DFT results

Cs3TaO8 (space group I-42m), +3% (110) biaxial strain by DFT (r2SCAN) → average volume per atom 19.8 A^3/atom
MoAl5 (space group P6322), -2% uniaxial strain along [0001] by EAM (force field) → average volume per atom 16.9 A^3/atom [lab value: unstrained MoAl5 (P6322): volume 15.43 Å³/atom (diffraction)]
γ-silicon nitride (space group Fd-3m), at a pressure of 6 GPa by DFT (PBEsol) → average volume per atom 8.1 A^3/atom [lab value: Si3N4 (P63/m) at ambient pressure: volume 10.39 Å³/atom (150 K, diffraction)]
AsCoO3 (space group P4mm), at a pressure of 5 GPa by PET-MAD-S 1.6 (machine-learned potential) → average volume per atom 10.0 A^3/atom
In6Ga2Te7S (space group Amm2), at a pressure of 3 GPa by PET-OMat-S (machine-learned potential) → average volume per atom 28.3 A^3/atom
TaRu3 (space group Pm-3m), +0.5% uniaxial deformation along [110] by PET-OMat-S (machine-learned potential) → average volume per atom 14.8 A^3/atom
ordered In0.8Al0.2As (space group R3m) by DFT (PBEsol) → average volume per atom 27.1 A^3/atom
BaSrHf2O6 (space group R3m) by DFT (r2SCAN) (remark: doubtful) → average volume per atom 14.3 A^3/atom
platinum monogermanide (space group P6_3/mmc) by DFT (r2SCAN) → average volume per atom 17.1 A^3/atom [lab value: PtGe (Pnma): volume 16.08 Å³/atom (diffraction)]
L12 MnPt3 (space group Pm-3m), at 3 GPa by DFT (r2SCAN) → average volume per atom 14.8 A^3/atom [lab value: MnPt3 (Pm-3m) at ambient pressure: volume 14.80 Å³/atom (diffraction)]
ferroelectric lithium niobate by SevenNet-0 (machine-learned potential) → average volume per atom 11.1 A^3/atom [lab value: volume 10.55 Å³/atom (diffraction)]
GaAlO3 (space group Cm) by MACE-MPA-0 (machine-learned potential) → average volume per atom 10.3 A^3/atom
PtSeTe (space group P3m1), +2% uniaxial deformation along [1-100] by r2SCAN+D3(BJ) → average volume per atom 22.5 A^3/atom
WTiO4 (space group Cmmm), +2% biaxial strain in the (010) plane by PET-OMat-S (machine-learned potential) (remark: doubtful: it relaxed to a cell whose proportions differ from the given one's by over 8%) → average volume per atom 11.9 A^3/atom
In2AlP2As (space group P3m1) by DFT (PBE) → average volume per atom 25.4 A^3/atom
ordered Sc0.875Al0.125N (space group R-3m) by DFT (PBE) → average volume per atom 11.2 A^3/atom
Pb2CGe (space group R3m) by DFT (PBEsol) → average volume per atom 24.7 A^3/atom
wurtzite zinc selenide, +0.8% uniaxial deformation along [0001] by DFT (LDA) → average volume per atom 21.7 A^3/atom [lab value: unstrained ZnSe (P63mc): volume 22.39 Å³/atom (diffraction)]
TiPtSi (space group Pnma) by DFT (PBE) → average volume per atom 15.0 A^3/atom
SrI2 (space group Fm-3m), +1.5% biaxial strain in the (001) plane by DFT (r2SCAN) → average volume per atom 44.5 A^3/atom [lab value: unstrained SrI2 (Pbca): volume 41.45 Å³/atom (diffraction)]
CdHg5S6 (space group Pm) by AM05 → average volume per atom 25.6 A^3/atom
NbMoS4 (space group P-6m2), -0.75% uniaxial deformation along [11-20] by GFN1-xTB (tight binding) → average volume per atom 17.0 A^3/atom
InSbPAs (space group Pmm2) by DFT (PBE) → average volume per atom 24.6 A^3/atom
MoSb2 (space group Pnnm), -1.6% (001) biaxial strain by DFT (PBEsol) → average volume per atom 22.4 A^3/atom